Sr3AlO4H (I4/mcm): theory against experiment

Lattice constant c. Calculations give 11.17 Å with r2SCAN. In the lab it is 11.157 Å (powder diffraction).

Lattice constant a. Calculations give 6.735 Å with r2SCAN. Experiment gives 6.756 Å (powder diffraction).